DFT results

Calculations on Ti2VC3 (Immm, No. 71) with DFT-r2SCAN yield a formation energy of -0.83 eV per atom.
Calculations on Rb2AgVSe4 (Fddd, No. 70) with r2SCAN+rVV10 yield a formation energy of -1.01 eV per atom.
Calculations on hcp Co (P63/mmc) (no spin) with r2SCAN+rVV10 yield a formation energy of 0.52 eV per atom. Experiment gives Co (β, fcc, Fm-3m) a formation enthalpy of 0.11 kcal/mol (298 K, relative to α hexagonal Co).
Calculations on SrGeO3 (P-1) with DFT-r2SCAN yield a formation energy of -2.52 eV per atom.
With r2SCAN+rVV10, we obtain for CuMg2GaS4 (Pmn21, No. 31) a formation energy of -1.16 eV per atom.
With DFT-HSE06, we obtain for MgAl6O10 (Cm, No. 8) a formation energy of -3.10 eV per atom.
With r2SCAN+rVV10, we obtain for KCuPdS5 (P21/m, No. 11) a formation energy of -0.54 eV per atom.
With r2SCAN+rVV10, we obtain for orthorhombic MgB12C2 a formation energy of -0.20 eV per atom.
With DFT-r2SCAN, we obtain for Ti4CN3 (R-3m, No. 166) a formation energy of -1.73 eV per atom.
With r2SCAN+rVV10, we obtain for pyrite-type GeN2 a formation energy of 0.09 eV per atom.
Calculations on Y16PdAl15O48 (P-1, No. 2) with DFT-PBEsol yield a formation energy of -3.33 eV per atom.
With DFT-HSE06, we obtain for LaCuOTe (lanthanum copper oxytelluride) (P4/nmm, No. 129) a formation energy of -2.08 eV per atom.
Calculations on Ra2VO4 (I4/mmm, No. 139) with r2SCAN+U yield a formation energy of -2.80 eV per atom.
With r2SCAN+rVV10, we obtain for ordered Mg0.25Cd0.75S (Pmn21, No. 31) a formation energy of -1.01 eV per atom.
With DFT-PBEsol, we obtain for rock-salt lanthanum antimonide (Fm-3m, No. 225) a formation energy of -1.25 eV per atom. Experiment gives it a formation enthalpy of -261.1 kJ/mol (300 K, direct-reaction isoperibol calorimetry).
Calculations on Ag40Sb7BS32 (Cm, No. 8) with r2SCANh yield a formation energy of -0.21 eV per atom.